compound & space group & system & experiment & functional & remark & result \\
\hline
trigonal ordered Sn$_{0.25}$Si$_{0.25}$Ge$_{0.5}$ & P3m1 & -2.4% uniaxial strain along [11-20] & - & DFT-r2SCAN & - & lowest Γ-point phonon frequency excluding acoustic modes (imaginary reported as negative) 43.86 cm⁻¹ \\
monoclinic Cu$_7$NaO$_4$ & C2/m & +4.5% shear strain between [010] and [001] & - & DFT-PBE & doubtful & reciprocal of the direction-averaged inverse hole effective mass 0.837 mₑ \\
SnSi7 & P3m1 & - & - & GFN1-xTB (tight binding) & doubtful: so small a gap may close between the k-points & computed band gap E$_g$ 0.1 eV \\
orthorhombic NiCoMn$_2$ & Pmmm & -1.5% biaxial strain in the (001) plane, other dimensions held & - & DFT-PBEsol & - & mean nearest-neighbour (NN) spacing 2.415 Å; d$_{min}$(Ni–first shell) 2.416 Å; longest Ni–X distance (X = first-shell neighbor) 2.454 Å \\
rhombohedral ordered Hg$_{0.5}$Zn$_{0.5}$S & R3m & - & - & DFT (LDA) & - & D$_{calc}$ 6.351 g/cm^3; mean nearest-neighbour (NN) spacing 2.352 Å; unit-cell edge length a 3.916 Å; c-axis length 19.50 Å; average distance from the S site to its 4 nearest neighbors 2.417 Å \\
rhombohedral Ti$_4$C$_3$N & R-3m & -2% biaxial strain in the (0001) plane & - & GFN1-xTB (tight binding) & - & volume 9 A^3/atom \\
monoclinic Sn$_2$Cu$_3$Ni$_2$Co & Pm & -1.5% uniaxial strain along [100] & - & DFT (LDA) & - & volume 13 A^3/atom \\
tetragonal MnHfSr$_2$O$_6$ & P4/mmm & - & - & PW91 & not the ground state & maximum spin magnetic moment on a single atom 2.647 μB \\
tetragonal Tl$_2$V$_3$La$_3$C$_2$ & P-4m2 & - & - & DFT-r2SCAN & - & computed band gap E$_g$ 0.0 eV \\
rock-salt TiO & - & - & volume 9.11 Å³/atom (diffraction) & DFT-PBE & - & volume 10 A^3/atom \\
marcasite-type NiSb$_2$ & - & - & volume 19.00 Å³/atom (diffraction) & DFT-PBE & - & volume 22 A^3/atom \\
tetragonal Al$_2$BiLaO$_6$ & I-42m & - & - & LAK & - & CBM effective mass 0.32 mₑ \\
quartz (SiO$_2$) & P3$_2$21 & - & band gap 9.0 eV (quartz, approximate) & DFT-r2SCAN & - & computed band gap E$_g$ 6.2 eV \\
monoclinic MoSnS$_4$ & Cm & - & - & r²SCAN+D3(BJ) & - & D$_{calc}$ 4.645 g/cm^3; mean nearest-neighbour (NN) spacing 2.445 Å; unit-cell edge length a 11.90 Å; b-axis lattice constant 3.372 Å; c-axis length 6.184 Å; β (conventional cell) 99.07 deg \\
monoclinic Na$_2$CO$_3$ & - & +1.5% biaxial strain in the (001) plane & - & PBEsol+D3(BJ) & - & computed smallest valence-to-conduction band gap at the same k-point 4.198 eV \\
monoclinic ordered Mg$_{0.5}$Zn$_{0.5}$TiO$_3$ & C2/c & - & - & DFT-PBEsol & - & volume 12 A^3/atom \\
orthorhombic NbZr$_2$RuN$_4$ & Cmmm & - & - & DFT-PBE & - & near-Fermi-level density of states (DOS, window half-width ≈ 0.2 eV) 0.721 states/eV per atom \\
Bi2FeAlO6 & R3 & - & - & DFT-HSE06 & doubtful: the step to a band edge, which was taken from another method's bands, may not hold here & computed band gap E$_g$ 3.2 eV \\
rhombohedral ordered Hf$_{0.5}$Zr$_{0.25}$Ti$_{0.25}$N & R3m & +0.5% uniaxial strain along [11-20] & - & DFT-PBEsol & - & near-Fermi-level density of states (DOS, window half-width ≈ 0.2 eV) 0.315 states/eV per atom; elastic strain energy 0.311 meV per atom; uniaxial stress (tension positive) 1.908 GPa \\
Sn$_2$TiS$_6$ & - & atomically thin sheet & - & DFT-PBE & - & CBM effective mass 0.82 mₑ \\
rhombohedral ordered KTa$_{0.5}$Nb$_{0.5}$O$_3$ & R3m & - & - & MACE-MPA-0 (machine-learned potential) & - & volume 13 A^3/atom \\
anhydrite (CaSO$_4$) & - & - & - & AM05 & - & CBM effective mass 0.53 mₑ \\
cubic MgBaGe & F-43m & - & - & DFT-PBEsol & - & lowest Γ-point phonon frequency excluding acoustic modes (imaginary reported as negative) 148.0 cm⁻¹ \\
Ge3SiO8 & Cmmm & - & - & DFT-r2SCAN & - & reciprocal of the direction-averaged inverse hole effective mass 1.288 mₑ \\